Calculated properties

Sc3Se4 (C2/m) by r2SCAN -> phonon-limited resistivity at 300 K 37.0 μΩ cm
Al2Au2Sr (P4/nmm) by PBEsol with spin–orbit coupling -> phonon-limited resistivity at 300 K 30.0 μΩ cm
NiAs-type ScTe (P63/mmc) by r2SCAN -> phonon-limited resistivity at 300 K 44.0 μΩ cm
CoSrSi (P4/nmm) by r2SCAN -> phonon-limited resistivity at 300 K 18.0 μΩ cm
NiCu2Zn (P4/mmm) by r2SCAN -> phonon-limited resistivity at 300 K 4.0 μΩ cm
Ni6Ca2P5 (I4/mmm) by r2SCAN -> phonon-limited resistivity at 300 K 25.0 μΩ cm
GaPtDy (Pnma) by r2SCAN -> phonon-limited resistivity at 300 K 35.0 μΩ cm
L10 GaTi (P4/mmm) by r2SCAN -> phonon-limited resistivity at 300 K 15.0 μΩ cm
ZrSc4N5 (Immm) by r2SCAN -> phonon-limited resistivity at 300 K 16.0 μΩ cm
Au4PdLa (P-6m2) by PBEsol with spin–orbit coupling -> phonon-limited resistivity at 300 K 29.0 μΩ cm
Al3Dy2Si2 (C2/m) by r2SCAN -> phonon-limited resistivity at 300 K 16.0 μΩ cm
L21 AlZrNi2 by r2SCAN -> phonon-limited resistivity at 300 K 58.0 μΩ cm
ZnNi4Ti3 (R-3m) by r2SCAN -> phonon-limited resistivity at 300 K 100.0 μΩ cm
PdSmSb2 (P4/nmm) by r2SCAN -> phonon-limited resistivity at 300 K 53.0 μΩ cm
AuNi2Ge4 (R-3m) by PBEsol with spin–orbit coupling -> phonon-limited resistivity at 300 K 14.0 μΩ cm
Au5MgCa (I-4m2) by r2SCAN -> phonon-limited resistivity at 300 K 17.0 μΩ cm
Al3Ru4Zr (P4/mmm) by r2SCAN -> phonon-limited resistivity at 300 K 15.0 μΩ cm
Ti5Ge3N (P63/mcm) by r2SCAN -> phonon-limited resistivity at 300 K 65.0 μΩ cm
Nb15Hf (Pm-3m) by r2SCAN -> phonon-limited resistivity at 300 K 35.0 μΩ cm
Bi2Zr6P (P-62m) by PBEsol with spin–orbit coupling -> phonon-limited resistivity at 300 K 150.0 μΩ cm
SnGaNb4C2 (P-6m2) by PBEsol with spin–orbit coupling -> phonon-limited resistivity at 300 K 23.0 μΩ cm
TiP-type HfP by PBEsol with spin–orbit coupling -> phonon-limited resistivity at 300 K 27.0 μΩ cm
ZrAgSn2 (P4/nmm) by PBEsol with spin–orbit coupling -> phonon-limited resistivity at 300 K 30.0 μΩ cm
Ta2Si (I4/mcm) by PBEsol with spin–orbit coupling -> phonon-limited resistivity at 300 K 40.0 μΩ cm; vs measured: resistivity 124 μΩ cm (293 K)
W2C (P-31m) by r2SCAN -> phonon-limited resistivity at 300 K 46.0 μΩ cm; vs measured: W2C (β): resistivity 81 μΩ cm (293 K)
Zn2Pt2La (I4/mmm) by PBEsol with spin–orbit coupling -> phonon-limited resistivity at 300 K 25.0 μΩ cm
Nb3Ge2 (P4/mbm) by r2SCAN -> phonon-limited resistivity at 300 K 64.0 μΩ cm
PtNi3Si4 (P2_1/m) by r2SCAN -> phonon-limited resistivity at 300 K 17.0 μΩ cm
Cu2HfIn (Fm-3m) by PBEsol with spin–orbit coupling -> phonon-limited resistivity at 300 K 13.0 μΩ cm
ordered YAs0.8P0.2 (I4/m) by r2SCAN -> phonon-limited resistivity at 300 K 38.0 μΩ cm
InRuNb6 (Pm-3) by r2SCAN -> phonon-limited resistivity at 300 K 58.0 μΩ cm
ThCr2Si2-type Ru2BaAs2 (I4/mmm) by r2SCAN -> phonon-limited resistivity at 300 K 29.0 μΩ cm; vs measured: resistivity 170 μΩ cm (polycrystal, 310 K, DC four-probe)